Computed values

| Formula | Symmetry | System | Functional | Remark | Result | lab value |
|---|---|---|---|---|---|---|
| Zn4Te3O | P-43m | - | r2SCAN | - | energy of formation -0.6 eV per atom | - |
| Bi2CrAlO6 | R3 | - | PBEsol | - | shear modulus (Hill average) 75.05 GPa; Young's modulus (Hill average) 191.6 GPa; elastic constant C11 281.0 GPa; elastic constant C12 137.2 GPa; elastic constant C13 77.24 GPa; elastic constant C33 188.2 GPa | - |
| Rb2VCl3F | Immm | - | HSE06 | not the ground state | calculated band gap 3.2 eV | - |
| KAlSiO4 | I-4 | - | SevenNet-0+D3(BJ) (machine-learned potential) | - | volume 15 Å³ per atom | KAlSiO4 (P63): volume 14.32 Å³/atom (diffraction) |
| HfTaAlC | P-6m2 | - | WC | - | density of states within about 0.2 eV of the Fermi level 0.329 states/eV per atom | - |
| CaAlNi4 | F-43m | - | LDA | - | volume 13 Å³ per atom | - |
| LaWN3 | P21/m | - | r2SCAN | - | volume 17 Å³ per atom | - |
| ZnPt2Si2 | C2/m | in the unit cell of MgPt2Si2 | AM05 | - | density of states within about 0.2 eV of the Fermi level 0.348 states/eV per atom | - |
| BeZn3S2Se2 | Cmm2 | (001)-plane biaxial strain: +0.5% | PET-OMat-S (machine-learned potential) | - | volume 20 Å³ per atom | - |
| RbK2TlCl4 | P2/m | - | vdW-DF-cx | - | calculated smallest direct gap 4.275 eV | - |
| VSiC2 | R3m | - | PBEsol | - | bulk modulus 212 GPa | - |
| MgCdZnTeO6 | R3 | - | EV93 | - | hole mass (harmonic mean over directions) 2.597 m_e | - |
| RuWO5 | Amm2 | - | PBEsol | - | energy of formation -1.6 eV per atom | - |
| Ag2LiAsTeSe3 | P1 | - | r2SCAN | - | energy of formation -0.3 eV per atom | - |
| GaAl3N3As | Pm | -0.8% uniaxial strain along [100] | r2SCAN | - | density of states within about 0.2 eV of the Fermi level 0.043 states/eV per atom; energy relative to the unstrained cell 0.648 meV/atom; uniaxial stress, positive in tension -1.983 GPa | - |
| Co2Ge2Si | P-3m1 | - | MACE-MPA-0 (machine-learned potential) | - | elastic constant C44 64.54 GPa; Poisson's ratio (Hill average) 0.339; longitudinal speed of sound in a polycrystal 5.997 km/s; transverse speed of sound in a polycrystal 2.962 km/s; elastic Debye temperature 420.4 K | - |